* CuAgAl$_2$O$_4$ in R$\bar{3}$m, 1 + 1 superlattice: mBJ (remark: doubtful) hole effective mass (harmonic mean over directions) 8.059 m₀
* anatase TiO$_2$: PBEsol C$_{44}$ 46.07 GPa, Poisson's ratio (Voigt–Reuss–Hill average) 0.363, longitudinal sound speed in the polycrystalline material 8.280 km/s, polycrystalline shear wave velocity 3.842 km/s, elastic-constant Debye temperature T$_D$ 573.3 K [observed: TiO2 (phase not stated): Poisson's ratio = 0.268 (single crystal); TiO2 (rutile, P42/mnm): longitudinal speed of sound = 9.26 km/s (polycrystal, Hill average from single-crystal data), transverse speed of sound = 5.04 km/s; TiO2 (tetragonal): Debye temperature = 758 K (4 K)]
* orthorhombic RhGe: r2SCAN E$_f$ -0.56 eV per atom [observed: formation enthalpy = -110 kJ/mol (by direct synthesis calorimetry)]
* SnMoO4 in I41md: r2SCAN E$_f$ -1.96 eV per atom
* Sc$_2$Ir$_4$SnGe in P4/mmm, 1 + 1 superlattice: BEEF-vdW (remark: doubtful: it includes the strain energy of another functional's geometry) E$_f$ -0.67 eV per atom
* Ni$_2$Zn$_2$Ge in P$\bar{3}$m1: SOGGA11 average DOS within approximately ±0.4 eV of the Fermi level 0.472 states/eV per atom
* Zr$_3$Ta$_3$Ir$_2$ in R32: HSE06 (remark: doubtful: it includes the strain energy of another functional's geometry) E$_f$ -0.49 eV per atom
* AgCdInS$_3$ in Cm: PBEsol mean atomic volume 24.2 Å3/atom
* Sr2Ag2Pd2ZnGe3 in P-4m2, 1 + 1 superlattice: vdW-DF3-opt1 average DOS within approximately ±0.4 eV of the Fermi level 0.448 states/eV per atom
* Ge$_2$InGaBi$_2$Se$_2$ in P3m1, 1 + 1 superlattice: r2SCAN+D3(BJ) E$_f$ -0.22 eV per atom
* Al$_2$PSb in R$\bar{3}$m: HSE06 theoretical E$_{gap}$ 0.00 eV
* VSnO$_4$ in P$\bar{4}$2$_1$m, 2 + 2 superlattice: r2SCAN (remark: doubtful) hole effective mass (harmonic mean over directions) 4.084 m₀
* Sr$_2$AgMg in P2$_1$/m: vdW-DF-cx E$_f$ -0.18 eV per atom
* W$_2$Pt$_2$AlCu in P4mm, 1 + 1 superlattice: r2SCAN calculated density 16.11 g/cc, average nearest-neighbor distance ⟨d$_{NN}$⟩ 2.663 Å, unit-cell edge length a 2.754 Å, c 11.54 Å, mean separation ⟨d⟩ between copper and its 12 closest neighbors 2.675 Å, mean separation ⟨d⟩ between aluminum and its 12 closest neighbors 2.657 Å
* CuCrTe$_2$ in R$\bar{3}$m: LDA average DOS within approximately ±0.4 eV of the Fermi level 0.219 states/eV per atom, spin polarisation near the Fermi level 72.84 %, maximum local spin moment 3.088 Bohr magnetons
* Mo$_2$W$_2$Ir$_2$PtAg in Pmm2, 1 + 1 superlattice: vdW-DF-C09 average DOS within approximately ±0.4 eV of the Fermi level 0.580 states/eV per atom
* Ti$_2$CoAl$_2$ in I4mm: EAM (force field) mean atomic volume 15.9 Å3/atom
* MoMnCoGa in F-43m: PBEsol E$_f$ -0.09 eV per atom
* PtPdNiGa in Pmmm: PET-OMat-S (machine-learned potential) bulk modulus B 180 GPa
* cubic NaNbO$_3$: PBEsol mean atomic volume 12.3 Å3/atom [observed: volume = 12.24 Å³/atom (diffraction)]
* Ta$_4$FeP in P4/mcc: PBEsol unit-cell edge length a 6.059 Å, c 5.031 Å, calculated density 14.58 g/cc, average nearest-neighbor distance ⟨d$_{NN}$⟩ 2.539 Å, mean separation ⟨d⟩ between iron and its 10 closest neighbors 2.544 Å [observed: a = 6.101, c = 5.006 Å (Nb4CoSi type, X-ray diffraction), density = 14.45 g/cm³ (Nb4CoSi type, X-ray density, X-ray diffraction)]
* PbCdSTe in R3m: r2SCAN calculated density 6.057 g/cc, average nearest-neighbor distance ⟨d$_{NN}$⟩ 2.712 Å, unit-cell edge length a 4.860 Å, c 19.27 Å, mean separation ⟨d⟩ between lead and its 4 closest neighbors 2.870 Å
* Sr$_2$Y$_2$CuAgSeSTe$_4$ in Amm2, 1 + 1 superlattice: MACE-MPA-0 (machine-learned potential) E$_f$ -1.34 eV per atom
* FeCoZnSi in Pmma, 2 + 2 superlattice: PBEsol E$_f$ -0.36 eV per atom
* V3Cr3Au2 in R32, 1 + 1 superlattice: OFR2 (remark: doubtful) average DOS within approximately ±0.4 eV of the Fermi level 0.921 states/eV per atom, spin polarisation near the Fermi level -24.77 %, maximum local spin moment 1.790 Bohr magnetons
* HfZrNi$_2$Si$_4$ in P4mm: MS1 (remark: doubtful: it includes the strain energy of another functional's geometry) E$_f$ -0.54 eV per atom
* CoAg$_2$NiAl$_4$ in Pmmm: HSE06 theoretical E$_{gap}$ 0.00 eV
* PbAt$_2$, 2D sheet, two layers, turned 180°, At over At: r2SCAN+rVV10+SOC CBM depth below vacuum 4.23 eV
* ZnCdTaN3 in Cm, 2 + 2 superlattice: PBEsol hole effective mass (harmonic mean over directions) 1.296 m₀
* CrMnAs$_2$ in Pmn2$_1$: LDA average DOS within approximately ±0.4 eV of the Fermi level 0.665 states/eV per atom, spin polarisation near the Fermi level -15.22 %, maximum local spin moment 2.374 Bohr magnetons
* Pd$_2$AgAl in P4/mmm: SevenNet-l3i5 (machine-learned potential) isotropic shear modulus μ (Hill approximation) 37.84 GPa, E$_{Hill}$ 104.6 GPa, C$_{11}$ 199.6 GPa, C$_{12}$ 98.04 GPa, C$_{13}$ 132.6 GPa, C$_{33}$ 216.2 GPa
* Al$_2$Ga$_2$Se$_3$STe$_2$ in Cm, 1 + 1 superlattice: r2SCAN mean atomic volume 28.2 Å3/atom